compound  space group  method  remark  result  observed
RhPt12Zn3  P4/mmm  DFT (r2SCAN)  -  N(EF) 0.83 per eV per atom  -
GaAlSe3  Cmc2_1  r2SCAN+rVV10  -  electron mass parallel to the a-axis 0.28 m_e; electron effective mass along c 0.34 m_e; conduction-band effective mass along b 1.5 m_e  -
Sc3TiCo2  Cmcm  DFT (r2SCAN)  -  magnetic moment 0.31 Bohr magnetons per atom  -
LiAg(BF4)2  P-3m1  DFT (r2SCAN)  -  ΔEf -2.85 eV atom⁻¹  -
LaNi2Ga3  Cmcm  DFT (r2SCAN)  -  Re(ε) at 633 nm 3.3; imaginary part of the dielectric constant at a wavelength of 633 nm 20  -
Y3ScSb2  Ibam  r2SCAN+rVV10  -  4d-projected local density of states at the Fermi level per eV per yttrium atom 0.81; 3d-projected local density of states at the Fermi level per eV per scandium atom 0.92; 5s-projected local density of states at the Fermi level per eV per antimony atom 0.005; 5p-projected local density of states at the Fermi level per eV per antimony atom 0.078  -
EuGa4  I4/mmm  DFT (r2SCAN)  -  magnetic moment 1.39 Bohr magnetons per atom  saturation moment per atom 1.38 μB (single crystal, in a saturating field, saturation magnetization)
W2Ni3Si  P63/mmc  DFT (r2SCAN)  -  average net Bader charge per W atom 0.57 e; average net Bader charge per Ni atom -0.42 e; average net Bader charge per Si atom 0.14 e  -
Sc5Se2  C2/c  DFT (r2SCAN)  -  C44 44.1 GPa; C55 51.7 GPa; C66 10.8 GPa; C15 2.9 GPa; C25 4.2 GPa; C35 2.4 GPa  -
Li2MnSiO4  Pmn2_1  r2SCAN+U  -  K/G 2.03; longitudinal sound velocity vL 7.02 km/s; vt 3.83 km/s; vm 4.27 km/s; characteristic Debye temperature Θ 581 K; κ_min 1.7 W m⁻¹ K⁻¹  -
HoRhGe  Pnma  DFT (r2SCAN)  4f levels left out  calculated VBM–CBM gap 0.00 eV  -
Cu3(SeO3)2I2  C2/m  r2SCAN+U+rVV10  -  mean atomic volume 18.6 A^3/atom  -